DFT results

Sc2PdGa3 in P3m1, No. 156 by PET-MAD-S 1.6 (machine-learned potential) → compression modulus 89 GPa
Ca2HgP2 in I4/mmm, No. 139 by SOGGA → lowest zone-center optical phonon frequency (negative if imaginary) 53.18 cm⁻¹
GeSiO4 in Cmmm, No. 65 by HSEsol → calculated band gap E_g 5.18 eV
Tl2Na2TiTe4 in C222, No. 21 by DFT (r2SCAN) → calculated band gap E_g 1.43 eV
Na2MoBr6 in R-3, No. 148, -3% [11-20] uniaxial strain by rVV10 → electronic DOS in a window of about ±0.2 eV centered on the Fermi energy 0.597 states/eV per atom, spin polarisation near the Fermi level 100 %, max. atomic spin moment m_s 1.657 μB, total energy per atom referenced to zero strain 1.927 meV/atom, uniaxial normal stress (compression negative) -0.737 GPa
MgTi2O5 in Pmmn, No. 59 by DFT (r2SCAN) → mean atomic volume 12.1 Å3/atom [experiment: MgTi2O5 (Cmcm): volume 11.37 Å³/atom (diffraction)]
PdCu4Sb in F-43m, No. 216, at 12 GPa by MACE-MPA-0 (machine-learned potential) → mean atomic volume 13.1 Å3/atom
Mn2Fe2InGa3 in Fmmm by DFT (r2SCAN) (remark: not the ground state; doubtful) → aggregate shear-wave velocity V_S 2.712 km/s, elastic Debye temperature θ_D 367.7 K
Mg2Bi2S4BrCl in Cm, No. 8 by B3LYP+SOC → lowest zone-center optical phonon frequency (negative if imaginary) 34.55 cm⁻¹
Sr2PdPtSb2 in Pc, No. 7, at the lattice parameters of Sr2PdPtAs2 by DFT (r2SCAN) → avg. NN distance r_NN 2.755 angstrom, average distance from the Sb site to its 3 nearest neighbors 2.496 angstrom
L12 CrPd3, +2.25% [110]/[001] shear strain by PBEsol+DMFT (remark: not the ground state) → maximum dynamically screened moment of a d shell in the paramagnetic state 4.286 μB, maximum short-time (τ = 0) d-shell moment 4.382 μB
RhCu2Al in F-43m, No. 216 by rSCAN → electronic DOS in a window of about ±0.2 eV centered on the Fermi energy 0.410 states/eV per atom, average electron speed at the Fermi level 6.892 10⁵ m/s
InGaTe5 in I-4 by DFT (r2SCAN) → conduction-band effective mass 0.23 m0
Cd2SnO4 in Pbam, No. 55, +1.5% [001] uniaxial strain by DFT (PBEsol) → calculated band gap E_g 0.46 eV
Y2SH4 in R-3m by DFT (r2SCAN) → mean atomic volume 11.9 Å3/atom
BaCuGaSi2 in I-4m2 by hybrid DFT (HSE06) → formation energy per atom -0.31 eV per atom
KZnAs in P-6m2 by PBEsol+D3(BJ) → formation energy per atom -0.42 eV per atom
Y2GeMoO8 in I-4 by LMBJ (remark: doubtful) → hole effective mass (harmonic mean over directions) 4.787 m0
Ti4NbCo in P4/mmm, No. 123 by MACE-MPA-0 (machine-learned potential) (remark: doubtful: it relaxed to a cell whose proportions differ from the given one's by over 8%) → Hill shear modulus 21.11 GPa, Young's modulus (Voigt–Reuss–Hill average) 60.36 GPa, elastic tensor component C11 183.0 GPa, elastic tensor component C12 123.5 GPa, elastic tensor component C13 131.5 GPa, elastic tensor component C33 158.4 GPa
Ag2CdTiTe4 in I-42m, No. 121 by DFT (PBEsol) (remark: doubtful: the gap is so narrow that the bands may be inverted) → hole effective mass (harmonic mean over directions) 0.674 m0
AuGaSe2O8 in C2/m, No. 12 by DFT (r2SCAN) (remark: doubtful: two programs disagree under PBEsol) → conduction-band effective mass 0.57 m0
Ca3Pd6SnPb2 in Immm by MACE-MPA-0 (machine-learned potential) → Hill shear modulus 18.24 GPa, Young's modulus (Voigt–Reuss–Hill average) 49.99 GPa, largest normal-mode wavenumber at the simulation cell's Brillouin-zone center 200.5 cm⁻¹, CaPd2Sn–CaPd2Pb mixing energy (R-3m endmembers as reference) -3.337 meV/atom, ν_H 0.370, aggregate compressional wave velocity V_P 3.170 km/s
NaScPb2O6 in R3, No. 146, -0.5% biaxial strain parallel to (10-10) by MACE-MPA-0 (machine-learned potential) → total energy per atom referenced to zero strain 0.355 meV/atom, mean in-plane stress (negative in compression) -0.824 GPa
ReAlPb in P4/nmm, No. 129 by DFT (r2SCAN) → crystallographic density D_x 11.97 g/cm^3, avg. NN distance r_NN 2.730 angstrom, cell parameter a 3.257 angstrom, lattice parameter c 10.99 angstrom, average distance from the Pb site to its 10 nearest neighbors 3.207 angstrom